DFT results

Formula & Space group & System & Theory & Remark & Result & measured \\
\hline
MgCd2S3 & P-3m1 & - & PBEsol & - & elastic constant C$_{33}$ 134.1 GPa; elastic constant C$_{44}$ 42.37 GPa; Hill-averaged Poisson ratio 0.283; longitudinal wave velocity of the polycrystalline aggregate 5.229 km s⁻¹; shear sound speed (polycrystalline) 2.875 km s⁻¹; θ$_D$ from the mean sound velocity 357.4 K & - \\
VCsN$_2$ & Fd$\bar{3}$m & - & r²SCAN & - & wavenumber of the lowest-lying optical phonon at the Brillouin zone centre (negative if imaginary) 91.60 cm^-1 & - \\
Mg$_2$CaAs$_2$ & P$\bar{3}$m1 & - & PET-MAD-S 1.6 (machine-learned potential) & - & volume 23.3 A^3/atom & volume = 23.26 Å³/atom (diffraction) \\
Hg$_4$SiGe$_3$Te$_4$ & P3m1 & -0.75% biaxial strain in the (0001) plane & LDA & - & volume 24.6 A^3/atom & - \\
YCdCsF$_6$ & P312 & - & r²SCAN & - & theoretical bandgap 5.91 eV & - \\
BeZn3O4 & I-42m & at 5 GPa & SevenNet-0 (machine-learned potential) & without LO-TO splitting & highest phonon wavenumber at q = 0 (without LO–TO splitting) 675 cm^-1 & - \\
Ni$_2$FeMgC & P4/mmm & - & PBEsol & - & unit-cell edge length a 3.783 angstrom; unit-cell edge length c 3.703 angstrom; ρ$_{calc}$ 6.567 g/cm^3; mean distance to the closest neighbouring atom 2.027 angstrom; shortest center-to-vertex distance in the Mg coordination polyhedron 2.647 angstrom; longest Mg bond length in the first coordination shell 2.675 angstrom & - \\
PdAg3 & P63/mmc & - & LDA (VWN) & - & DOS near E$_F$ (about ±0.2 eV) 0.288 states/eV per atom & - \\
SnHg$_2$GeP$_4$ & I$\bar{4}$ & - & HSE06 & - & bulk elastic modulus 72 GPa & - \\
CdSrBaB$_2$O$_6$ & Cm & - & HSE06 & - & theoretical bandgap 4.77 eV & - \\
Au2ZnSiSe4 & I-4 & - & MACE-MPA-0 (machine-learned potential) & without LO-TO splitting & highest phonon wavenumber at q = 0 (without LO–TO splitting) 340 cm^-1 & - \\
Au$_2$RbCsO$_4$ & Amm2 & - & HSE06 & - & theoretical bandgap 3.21 eV & - \\
Ta3As & Pm-3n & - & WC & - & volume 16.7 A^3/atom & Ta3As (C2/c): volume = 17.00 Å³/atom (diffraction) \\
2H-YCuO2 & P63/mmc & at 2.5 GPa & HSE06+BSE & - & binding energy E$_b$ of the lowest-energy direct exciton 0.849 eV; n(589 nm) with excitonic effects 2.370 & - \\
Mn3PtC & P-4m2 & - & HSE06 & doubtful & theoretical bandgap 0.00 eV & - \\
CdCaSe$_2$ & R$\bar{3}$m & - & AM05 & - & volume 24.1 A^3/atom & - \\
rhombohedral perovskite NbKO$_3$ & - & +2% biaxial strain in the (0001) plane & PBEsol & - & total energy per atom referenced to zero strain 8.683 meV atom⁻¹; average in-plane stress (tensile positive) 5.163 GPa & - \\
AlBNP & Pmm2 & -2% biaxial strain in the (010) plane & PBEsol & without LO-TO splitting & highest phonon wavenumber at q = 0 (without LO–TO splitting) 824 cm^-1 & - \\
MoMgO$_4$ & I4$_1$/a & - & PBEsol & - & wavenumber of the lowest-lying optical phonon at the Brillouin zone centre (negative if imaginary) 116.8 cm^-1; mean clamped-ion dielectric constant 4.614; long-wavelength index of refraction (isotropic average) 2.148; double refraction (n$_e$ − n$_o$) 0.012 & MoMgO4 (C2/m): refractive index = 1.83 (powder, at 589 nm, middle principal value, grain immersion in white light) \\
PtSnS$_2$Te$_2$ & P2/m & - & HSE06+D3(BJ) & - & theoretical E$_g$^dir 0.361 eV; G$_{VRH}$ 26.49 GPa; Young's modulus (Voigt–Reuss–Hill average) 66.66 GPa; Hill-averaged Poisson ratio 0.258; longitudinal wave velocity of the polycrystalline aggregate 3.321 km s⁻¹; shear sound speed (polycrystalline) 1.896 km s⁻¹ & - \\
Nb$_2$O$_5$ & Fdd2 & - & r²SCAN & doubtful: it relaxed to a cell whose proportions differ from the given one's by over 8% & wavenumber of the lowest-lying optical phonon at the Brillouin zone centre (negative if imaginary) -28.49 cm^-1; mean clamped-ion dielectric constant 2.756; long-wavelength index of refraction (isotropic average) 1.660 & Nb2O5 (B, C2/c): refractive index = 2.64 (at 632.8 nm) \\
La$_4$Se$_3$O$_4$ & Amm2 & -2.4% biaxial strain in the (010) plane, other dimensions held & PBEsol & - & wavenumber of the lowest-lying optical phonon at the Brillouin zone centre (negative if imaginary) 26.19 cm^-1 & - \\
Al$_6$Si$_5$ & R$\bar{3}$c & -1.6% biaxial strain in the (0001) plane & MACE-MPA-0 (machine-learned potential) & - & volume 19.0 A^3/atom & - \\
InZnF$_5$ & C2/c & - & PBEsol & - & E$_f$ -2.38 eV atom⁻¹ & - \\
InBiSe$_3$ & P2$_1$/m & - & LDA & - & conduction-band effective mass 0.10 mₑ & - \\
ScK$_2$BO$_4$ & I$\bar{4}$ & - & SevenNet-0 (machine-learned potential) & without LO-TO splitting & highest phonon wavenumber at q = 0 (without LO–TO splitting) 870 cm^-1 & - \\
MgCd$_4$S$_4$Se & R3m & +0.8% biaxial strain in the (11-20) plane & PBEsol & doubtful & mean clamped-ion dielectric constant 6.176; long-wavelength index of refraction (isotropic average) 2.485 & - \\
AuCaAs & P$\bar{6}$m2 & +4.5% uniaxial strain along [1-100] & HSE06 & - & theoretical bandgap 0.00 eV & - \\
Sr$_2$SF$_2$ & P$\bar{3}$m1 & - & PBEsol & without LO-TO splitting & highest phonon wavenumber at q = 0 (without LO–TO splitting) 284 cm^-1 & - \\
Al$_3$Ga$_5$Sb$_4$As$_4$ & Amm2 & +3% uniaxial strain along [100], other dimensions held & PET-OMat-S (machine-learned potential) & without LO-TO splitting & highest phonon wavenumber at q = 0 (without LO–TO splitting) 318 cm^-1 & - \\
AlBeB & F$\bar{4}$3m & - & SevenNet-l3i5 (machine-learned potential) & - & E$_f$ -0.08 eV atom⁻¹ & - \\
BaTaNbO6 & Cm & -0.75% uniaxial strain along [001] & r²SCAN & without LO-TO splitting & highest phonon wavenumber at q = 0 (without LO–TO splitting) 852 cm^-1 & - \\